DFT results

Q: What does LDA give for NbReTe4 [#156]?
A: The D(E) averaged from about 0.2 eV below to about 0.2 eV above E_F is 0.841 states/eV per atom, the spin polarization around the Fermi energy is 21.46 % and the max. atomic spin moment m_s is 0.566 Bohr magnetons.

Task: estimate the rSCAN result for Ni2CoSi6 [#71].
Answer: D(E) averaged from about 0.2 eV below to about 0.2 eV above E_F 0.128 states/eV per atom

Q: What does r²SCAN give for hcp Cu [#194]?
A: The D(E) averaged from about 0.2 eV below to about 0.2 eV above E_F is 0.310 states/eV per atom and the mean Fermi speed is 10.40 10⁵ m/s.

Task: estimate the PBE result for AlW3 [#71] (+3.6% [001] uniaxial strain, lateral dimensions fixed).
Answer: D(E) averaged from about 0.2 eV below to about 0.2 eV above E_F 0.720 states/eV per atom, mean Fermi speed 3.755 10⁵ m/s, total energy per atom referenced to zero strain 22.91 meV/atom and uniaxial stress σ (positive in tension) 12.32 GPa

Task: estimate the PBE+D2 result for Ga2NAs [#160] (lattice parameters set to Ga2NP values).
Answer: D(E) averaged from about 0.2 eV below to about 0.2 eV above E_F 0.121 states/eV per atom

Task: estimate the PBEsol result for CoPtB2 [#31] (lattice parameters set to FeCoB2 values).
Answer: D(E) averaged from about 0.2 eV below to about 0.2 eV above E_F 0.530 states/eV per atom

Task: estimate the PW91 result for TaP [#189].
Answer: D(E) averaged from about 0.2 eV below to about 0.2 eV above E_F 0.347 states/eV per atom

Q: What does RPBE give for CrTiMoN3 [P3m1]?
A: The D(E) averaged from about 0.2 eV below to about 0.2 eV above E_F is 0.460 states/eV per atom, the spin polarization around the Fermi energy is -20.47 % and the max. atomic spin moment m_s is 2.066 Bohr magnetons.

Q: What does WC give for PbTaTe3 [P63/mmc] (at 1 GPa)?
A: The D(E) averaged from about 0.2 eV below to about 0.2 eV above E_F is 0.552 states/eV per atom.

Task: estimate the LDA result for PbSiBi2 [R3m].
Answer: D(E) averaged from about 0.2 eV below to about 0.2 eV above E_F 0.478 states/eV per atom and mean Fermi speed 6.649 10⁵ m/s

Task: estimate the r²SCAN result for In4PAsSb2 [R3m] (remark: doubtful).
Answer: D(E) averaged from about 0.2 eV below to about 0.2 eV above E_F 0.029 states/eV per atom

Task: estimate the r²SCAN result for Ni3CoGe2Si2 [#6].
Answer: D(E) averaged from about 0.2 eV below to about 0.2 eV above E_F 0.285 states/eV per atom

Q: What does r²SCAN give for AgCa [#63]?
A: The D(E) averaged from about 0.2 eV below to about 0.2 eV above E_F is 0.576 states/eV per atom and the melting point is 904.8 K.
Measurements on it find a melting point of 939 K.

Q: What does PBE give for AlGaO3 [#221] (lattice parameters set to InAlO3 values)?
A: The D(E) averaged from about 0.2 eV below to about 0.2 eV above E_F is 0.470 states/eV per atom.

Task: estimate the PBEsol result for CuPd5P2As2 [Fmm2] (+2.4% biaxial strain in the (010) plane, other dimensions held).
Answer: D(E) averaged from about 0.2 eV below to about 0.2 eV above E_F 0.641 states/eV per atom, total energy per atom referenced to zero strain 14.96 meV/atom and avg. in-plane stress (+ = tension) 5.416 GPa

Task: estimate the PBEsol result for Al5Ni3 [#123] (remark: doubtful: the k-mesh, or the interpolation on it, may be too coarse).
Answer: D(E) averaged from about 0.2 eV below to about 0.2 eV above E_F 0.277 states/eV per atom

Q: What does PBEsol give for NbCrO4 [#119]?
A: The D(E) averaged from about 0.2 eV below to about 0.2 eV above E_F is 0.142 states/eV per atom, the spin polarization around the Fermi energy is 69.78 % and the max. atomic spin moment m_s is 2.316 Bohr magnetons.

Q: What does PBEsol give for Mn3Fe4Co [C2/m] (-2% uniaxial strain along [100])?
A: The D(E) averaged from about 0.2 eV below to about 0.2 eV above E_F is 0.993 states/eV per atom, the spin polarization around the Fermi energy is 46.91 %, the max. atomic spin moment m_s is 2.368 Bohr magnetons, the total energy per atom referenced to zero strain is 4.195 meV/atom and the uniaxial stress σ (positive in tension) is -5.905 GPa.

Task: estimate the PBEsol result for FeRuBi2O6 [#146] ((11-20) in-plane biaxial strain of -1%) (remark: doubtful).
Answer: D(E) averaged from about 0.2 eV below to about 0.2 eV above E_F 0.659 states/eV per atom and spin polarization around the Fermi energy 20.56 %

Task: estimate the GFN1-xTB (tight binding) result for TaSi3Ge4 [#38].
Answer: D(E) averaged from about 0.2 eV below to about 0.2 eV above E_F 0.813 states/eV per atom, modulus of rigidity (Hill average) 18.70 GPa, isotropic Young's modulus in the Voigt–Reuss–Hill (VRH) scheme 51.90 GPa, Poisson's ratio ν_H in the Hill approximation 0.388, v_L (polycrystal) 4.486 km/s and polycrystalline shear wave velocity 1.919 km/s

Task: estimate the RPBE result for CuPt-type GaCuS2.
Answer: D(E) averaged from about 0.2 eV below to about 0.2 eV above E_F 0.140 states/eV per atom

Q: What does revPBE give for ZrHfC2 [#166] (under +3% shear between [1-100] and [0001])?
A: The D(E) averaged from about 0.2 eV below to about 0.2 eV above E_F is 0.146 states/eV per atom.

Q: What does PBEsol give for Au2MnLi [#225] (P = 2 GPa)?
A: The D(E) averaged from about 0.2 eV below to about 0.2 eV above E_F is 0.445 states/eV per atom, the mean Fermi speed is 7.746 10⁵ m/s, the spin polarization around the Fermi energy is -33.94 % and the max. atomic spin moment m_s is 3.764 Bohr magnetons.

Task: estimate the PW91 result for Pb2CdSeTe2 [I4mm] (+1% biaxial strain in the (001) plane) (remark: doubtful).
Answer: D(E) averaged from about 0.2 eV below to about 0.2 eV above E_F 0.053 states/eV per atom

Task: estimate the LDA result for CdCaSb [#189].
Answer: D(E) averaged from about 0.2 eV below to about 0.2 eV above E_F 0.508 states/eV per atom

Task: estimate the LDA result for AuSbH4 [#65] (P = 4.5 GPa) (remark: doubtful: the k-mesh, or the interpolation on it, may be too coarse).
Answer: D(E) averaged from about 0.2 eV below to about 0.2 eV above E_F 0.187 states/eV per atom

Q: What does PBE give for CuCo [#12] (under +1.12% shear between [001] and [010])?
A: The D(E) averaged from about 0.2 eV below to about 0.2 eV above E_F is 0.982 states/eV per atom, the mean Fermi speed is 2.613 10⁵ m/s, the spin polarization around the Fermi energy is -65.42 %, the max. atomic spin moment m_s is 1.596 Bohr magnetons, the total energy per atom referenced to zero strain is 0.318 meV/atom and the stress in shear is 0.775 GPa.

Task: estimate the vdW-DF2 result for Pd3Fe [#123] (remark: not the ground state).
Answer: D(E) averaged from about 0.2 eV below to about 0.2 eV above E_F 0.697 states/eV per atom, mean Fermi speed 4.900 10⁵ m/s, spin polarization around the Fermi energy -47.19 % and max. atomic spin moment m_s 3.006 Bohr magnetons
When Pd3Fe (Cu3Au type, Pm-3m) is measured, the ordered moment is 2.73 μB (for Fe, 300 K, neutron diffraction and magnetization).

Task: estimate the PBE result for MoCoSr2O6 [#225] (P = 2 GPa).
Answer: D(E) averaged from about 0.2 eV below to about 0.2 eV above E_F 0.397 states/eV per atom, spin polarization around the Fermi energy -92.59 % and max. atomic spin moment m_s 2.681 Bohr magnetons

Task: estimate the PBEsol result for TaN [#194] (-4.5% biaxial (0001) strain at constant perpendicular cell length).
Answer: D(E) averaged from about 0.2 eV below to about 0.2 eV above E_F 0.185 states/eV per atom, mean Fermi speed 6.042 10⁵ m/s, total energy per atom referenced to zero strain 129.5 meV/atom and avg. in-plane stress (+ = tension) -48.01 GPa

Q: What does rev-vdW-DF2 give for CrPI [#187]?
A: The D(E) averaged from about 0.2 eV below to about 0.2 eV above E_F is 0.625 states/eV per atom, the spin polarization around the Fermi energy is 58.29 % and the max. atomic spin moment m_s is 3.573 Bohr magnetons.

Task: estimate the r²SCAN result for ZnPtHf4 [#12] (lattice parameters set to Hf4PtCd values).
Answer: D(E) averaged from about 0.2 eV below to about 0.2 eV above E_F 0.586 states/eV per atom